{"formula": "NbSiC2", "sg": "P3m1, No. 156", "case": "(11-20)-oriented surface, thickness t = 6.4 Å", "xc": "PBE", "density of states within about 0.2 eV of the Fermi level [states/eV per atom]": 0.251}
{"formula": "Sn4S3Se2Te3", "sg": "Pm, No. 6", "case": "Cl at the Se position (site 1 of 2), sublattice concentration 1/4", "xc": "PBE+D3(BJ)", "substitution energy [eV]": -0.76}
{"formula": "Nb2W2S5Se3", "sg": "P3m1, No. 156", "case": "neutral Se vacancy (site 1 of 3), 36-atom cell, μ_i = μ_i(pure element)", "xc": "PET-MAD-S 1.6 (machine-learned potential)", "remark": "doubtful: it includes the strain energy of another functional's geometry", "formation energy [eV]": 2.35}
{"formula": "HfSSe", "case": "neutral S vacancy in a sheet, 36 atoms per supercell", "xc": "LDA", "height between the outermost atoms [Å]": 3.224, "mean outward shift of the defect site's first shell of neighbours [Å]": 0.397, "largest shift of a host atom [Å]": 0.398}
{"formula": "HfTaSi", "sg": "Amm2, No. 38", "xc": "PBE", "lattice constant a [Å]": 4.470, "lattice constant b [Å]": 3.525, "lattice constant c [Å]": 13.38, "density [g/cm³]": 12.21, "mean distance to the nearest neighbour [Å]": 2.773, "shortest distance between two atoms [Å]": 2.693}
{"formula": "MgZnAsCl", "sg": "P3m1, No. 156", "case": "isolated sheet, layer count 2", "xc": "LDA", "remark": "doubtful", "work function [eV]": 3.08}
{"formula": "TiCoSi", "sg": "P-62m", "xc": "LDA", "density of states within about 0.2 eV of the Fermi level [states/eV per atom]": 0.767}
{"formula": "Ga2PAs", "sg": "P3m1, No. 156", "case": "(11-20)-oriented surface, thickness t = 7.8 Å", "experiment": "GaP0.5As0.5 (alloy, F-43m): smallest direct gap = 2.04 eV (polycrystal, 1e+17 carriers per cm³, 300 K, electroreflectance)", "xc": "HSE06@PBE", "theoretical smallest direct gap [eV]": 2.404}
{"formula": "Fe2CoNi", "sg": "P4/mmm, No. 123", "xc": "LDA", "density of states within about 0.2 eV of the Fermi level [states/eV per atom]": 1.599, "mean Fermi velocity [10⁵ m/s]": 2.110, "spin polarisation near the Fermi level [%]": 36.50, "largest spin moment on one atom [μB]": 1.735}
{"formula": "Sb4Se3Te3", "sg": "C2/m", "case": "(010) surface, 6.2 Å film", "xc": "PBE", "electron affinity [eV]": 4.75}
{"formula": "BiSbSeTe2", "sg": "Cm, No. 8", "case": "(010)-oriented surface, thickness t = 6.4 Å", "xc": "TPSS", "remark": "doubtful: the gap is so narrow that the bands may be crossed or inverted", "theoretical smallest direct gap [eV]": 0.144}
{"formula": "L12 MnNi3", "sg": "Pm-3m", "case": "neutral C interstitial, 32-atom cell", "xc": "PBE", "remark": "doubtful", "density of states within about 0.4 eV of the Fermi level [states/eV per atom]": 0.872, "spin polarisation near the Fermi level [%]": 7.70}
{"formula": "monoclinic Nb6C5", "case": "(110)-oriented surface, thickness t = 9.0 Å", "xc": "PBEsol", "density of states within about 0.2 eV of the Fermi level [states/eV per atom]": 0.504}
{"formula": "ZrTiO4", "sg": "Pmc21, No. 26", "case": "(110)-oriented surface, thickness t = 3.6 Å", "experiment": "bulk ZrTiO4 (alloy, Pbcn): band gap = 3.65 eV (diffuse reflectance at room temperature)", "xc": "RPBE", "theoretical smallest direct gap [eV]": 3.538}
{"formula": "CoNiSi2", "sg": "Pmc21, No. 26", "case": "(010)-oriented surface, thickness t = 5.8 Å", "xc": "r2SCAN", "work function [eV]": 4.29}
{"formula": "CoFe", "sg": "P21/m", "case": "(010) surface, 9.9 Å film", "xc": "PBEsol", "density of states within about 0.2 eV of the Fermi level [states/eV per atom]": 0.958, "spin polarisation near the Fermi level [%]": -66.11, "largest spin moment on one atom [μB]": 2.732}
{"formula": "AuInTe2", "sg": "R3m, No. 160", "case": "Br at the Te position (next to 3 Au and 1 In), sublattice concentration 1/14", "xc": "SevenNet-l3i5 (machine-learned potential)", "substitution energy [eV]": -0.09}
{"formula": "Ta3Ge2Si4", "sg": "C2, No. 5", "case": "(001)-oriented surface, thickness t = 13.3 Å", "xc": "PBE", "mean distance to the nearest neighbour [Å]": 2.601, "distance between the film's outermost nuclei [Å]": 11.67, "shortest distance between two atoms [Å]": 2.523}
{"formula": "orthorhombic PtSi", "case": "(100)-oriented surface, thickness t = 11.2 Å", "xc": "PBE", "remark": "doubtful: it includes the strain energy of another functional's geometry", "surface energy [J/m2]": 1.49}
{"formula": "C40 TaGe2", "case": "(0001)-oriented surface, thickness t = 6.8 Å", "xc": "optB88-vdW", "work function [eV]": 4.50}
{"formula": "BaSrF4", "sg": "R-3m, No. 166", "case": "Y at the Ba position, sublattice concentration 1/4", "xc": "optB88-vdW", "theoretical widest gap near the Fermi level [eV]": 6.271, "theoretical gap between filled and empty levels [eV]": 0.000}
{"formula": "NiZrP2", "sg": "P4/nmm, No. 129", "xc": "SevenNet-l3i5 (machine-learned potential)", "volume [Å³/atom]": 14.7}
{"formula": "alpha-quartz GeO2", "sg": "P3121, No. 152", "experiment": "volume = 13.53 Å³/atom (diffraction)", "xc": "rigid-ion Morse (force field)", "volume [Å³/atom]": 16.6}
{"formula": "FeAlGaF9", "sg": "P3m1, No. 156", "xc": "PET-OMat-S (machine-learned potential)", "remark": "doubtful: the cell and its end members may not have kept one structure", "energy of mixing from FeAl2F9 and FeGa2F9 in the P-3m1 structure [meV/atom]": 1.674}